First-principles data

Calculations on BiCrS2Br2 in Pmm2 with vdW-DF2 yield a net magnetization of 0.50 μB/atom.
Calculations on TlMnLaMoO6 in F-43m (at the lattice parameters of TlMgLaMoO6) with DFT (PBE) yield a net magnetization of 0.36 μB/atom.
With DFT (PBEsol), we obtain for LaMnSi in P4/nmm (alternating spin-up and spin-down (110) planes) a net magnetization of 0.00 μB/atom. Experimentally, LaMnSi (PbFCl type, P4/nmm) has a saturation moment per atom of 0.08 μB.
Calculations on Li2NiF4 (lithium tetrafluoronickelate(II)) in Imma with DFT (r2SCAN) yield a net magnetization of 0.29 μB/atom.
Calculations on PbMnTe2 in C2/m with DFT (LDA) yield a net magnetization of 0.00 μB/atom.
Calculations on VPtS4 in C2/m (at the lattice parameters of VPtSe4) with vdW-DF2 yield a net magnetization of 0.19 μB/atom.
Calculations on Li2MnV3O8 in R3m (at the lattice parameters of Li2MnNb3O8) with DFT (PBEsol) yield a net magnetization of 0.57 μB/atom.
Calculations on Fe3Co in P4/mmm with DFT (PBE) yield a net magnetization of 2.35 μB/atom. In experiments on Fe0.75Co0.25 (alloy, Im-3m), the saturation moment per atom is 2.45 μB (magnetization).
Calculations on TaNbMo2Ir4Si4 in Pm (-2.4% biaxial strain parallel to (001)) with DFT (PBEsol) yield a net magnetization of 0.00 μB/atom.
Calculations on MoCoSi in F-43m (on the lattice of HfCoSi) with revPBE yield a net magnetization of 0.27 μB/atom.
With DFT (PBEsol), we obtain for Ag2Ni3SbO8 in R-3m a net magnetization of 0.21 μB/atom.
With SCAN, we obtain for Ti2YScO6 in P3m1 (at 4.5 GPa) a net magnetization of 0.20 μB/atom.
With DFT (PBE), we obtain for HfZr2VN4 in Pmm2 (alternating spin-up and spin-down (010) planes) a net magnetization of 0.00 μB/atom.
With BLYP, we obtain for FeRhPd2 in Fm-3m a net magnetization of 0.99 μB/atom.
Calculations on chromite (FeCr2O4) with rSCAN yield a net magnetization of 0.29 μB/atom. Measurements on it find a saturation moment per atom of 0.12 μB (spinel).
Calculations on NiFe in C2/m (+1.5% biaxial strain parallel to (001)) with DFT (LDA) yield a net magnetization of 1.65 μB/atom. Experiment gives unstrained Fe0.5Ni0.5 (alloy, Fm-3m) a saturation moment per atom of 1.69 μB (experimental value quoted from Swartzendruber et al.).
Calculations on CrTaTe4 in P2/m with LAK yield a net magnetization of 0.46 μB/atom.
Calculations on MoFe2B4 in Immm with LAK (remark: doubtful: the run may have ended in a false, metastable or unconverged electronic or spin state) yield a net magnetization of 0.49 μB/atom.
With DFT (PBE), we obtain for pyrophanite (manganese titanate) in R-3 a net magnetization of 0.00 μB/atom.
Calculations on TiVO4 in Pmn21 with revPBE yield a net magnetization of 0.17 μB/atom.
With PBE+U, we obtain for Li2ScMnF7 in Imma a net magnetization of 0.00 μB/atom.
Calculations on Mn5CoSiAs3 in Cmc2_1 with DFT (PBE) yield a net magnetization of 1.11 μB/atom.
Calculations on CoAl3 in R-3m with DFT (PBE) yield a net magnetization of 0.13 μB/atom.
With LAK, we obtain for MnFeCo in I4mm (+2% uniaxial strain along [100]) a net magnetization of 2.52 μB/atom.
Calculations on MnNiP2S6 in C2 (-1.2% biaxial strain parallel to (001)) with rev-vdW-DF2 yield a net magnetization of 0.30 μB/atom.
Calculations on CoRhNiAl3 in P4mm with DFT (PBEsol) yield a net magnetization of 0.07 μB/atom.
With vdW-DF-cx, we obtain for MnFe7N2 in P4/mmm a net magnetization of 2.00 μB/atom.
With rev-vdW-DF2, we obtain for Co3Ni2Cu in P-3m1 a net magnetization of 0.98 μB/atom.
With revTPSS, we obtain for MnCr2S4 (manganese thiochromite) in C2/m (+1.2% [010] uniaxial strain) a net magnetization of 0.14 μB/atom. When unstrained MnCr2S4 (spinel, Fd-3m) is measured, the saturation moment per atom is 0.171 μB (1.5 K, extrapolated to zero field, magnetization).
With LDA+U, we obtain for cubic strontium nickel tungstate in Fm-3m a net magnetization of 0.20 μB/atom.
With DFT (PBEsol), we obtain for DyYN2 in P4/mmm a net magnetization of 1.26 μB/atom.
Calculations on Al3FeCo2Ni2 in I4mm (+1.6% [100] uniaxial strain) with DFT (PBEsol) yield a net magnetization of 0.62 μB/atom.